NbRuSb half-Heusler, (001) biaxial strain, ε = -1.2% / PBEsol on HSE06 bands + SOC / p-type carrier mobility at 300 K (orientational average): 120.0 cm2/V·s / 300 K average hole mobility in the plane of the applied strain: 107.5 cm2/V·s / mobility of holes along the normal to the strained plane at T = 300 K: 145.0 cm2/V·s
intermetallic LiZrRhSn in F-43m, (001) biaxial strain, ε = -2.25% / PBEsol on HSE06 bands + SOC / p-type carrier mobility at 300 K (orientational average): 30.74 cm2/V·s / 300 K average hole mobility in the plane of the applied strain: 34.21 cm2/V·s / mobility of holes along the normal to the strained plane at T = 300 K: 23.80 cm2/V·s
SiGe in R-3m, (0001) biaxial strain, ε = -1.5% / PBEsol on HSE06 bands + SOC (remark: doubtful) / p-type carrier mobility at 300 K (orientational average): 5004 cm2/V·s / 300 K average hole mobility in the plane of the applied strain: 6964 cm2/V·s / mobility of holes along the normal to the strained plane at T = 300 K: 1085 cm2/V·s
BTe in P-3m1 / PBEsol on HSE06 bands + SOC (remark: doubtful) / p-type carrier mobility at 300 K (orientational average): 896.0 cm2/V·s / in-plane (ab) hole mobility at 300 K: 1313 cm2/V·s
half-Heusler TiIrAs, (001) biaxial strain, ε = -0.5% / PBEsol on HSE06 bands + SOC / p-type carrier mobility at 300 K (orientational average): 166.6 cm2/V·s / 300 K average hole mobility in the plane of the applied strain: 168.7 cm2/V·s / mobility of holes along the normal to the strained plane at T = 300 K: 162.4 cm2/V·s
2H-SiC in P63mc, -3% uniaxial strain along [0001] / PBEsol on HSE06 bands + SOC (remark: doubtful) / p-type carrier mobility at 300 K (orientational average): 466.1 cm2/V·s / mean hole mobility transverse to the applied stress at 300 K: 223.7 cm2/V·s; vs measured: unstrained SiC (4-layer polytype, P63mc): hole mobility 120 cm²/(V s) (300 K, handbook's upper value for pure samples)
Sn2GeSi5 in P-42m, +4.5% uniaxial strain along [110] / PBEsol on HSE06 bands + SOC (remark: doubtful) / p-type carrier mobility at 300 K (orientational average): 1847 cm2/V·s / μh along the stress axis at 300 K: 329.5 cm2/V·s / mean hole mobility transverse to the applied stress at 300 K: 2605 cm2/V·s
BeHgS2 in I-42d / PBEsol on HSE06 bands + SOC (remark: doubtful) / p-type carrier mobility at 300 K (orientational average): 20.39 cm2/V·s / hole mobility μh along [001] at 300 K: 19.79 cm2/V·s
magnesium germanium nitride in I-42d, (110) biaxial strain, ε = -2.4% / PBEsol on HSE06 bands + SOC (remark: doubtful) / p-type carrier mobility at 300 K (orientational average): 58.27 cm2/V·s / 300 K average hole mobility in the plane of the applied strain: 60.84 cm2/V·s
GaAlTeS in P3m1, -1.6% biaxial strain in the (0001) plane / PBEsol on HSE06 bands + SOC (remark: doubtful) / p-type carrier mobility at 300 K (orientational average): 207.3 cm2/V·s / 300 K average hole mobility in the plane of the applied strain: 310.7 cm2/V·s / mobility of holes along the normal to the strained plane at T = 300 K: 0.355 cm2/V·s
TiSiC2 in P-4m2, -0.5% uniaxial strain parallel to [110] / PBEsol on HSE06 bands + SOC / p-type carrier mobility at 300 K (orientational average): 183.4 cm2/V·s / μh along the stress axis at 300 K: 104.8 cm2/V·s / mean hole mobility transverse to the applied stress at 300 K: 222.8 cm2/V·s
wurtzite BeS in P63mc / PBEsol on HSE06 bands + SOC / p-type carrier mobility at 300 K (orientational average): 167.7 cm2/V·s / in-plane (ab) hole mobility at 300 K: 190.9 cm2/V·s / hole mobility μh along [001] at 300 K: 121.2 cm2/V·s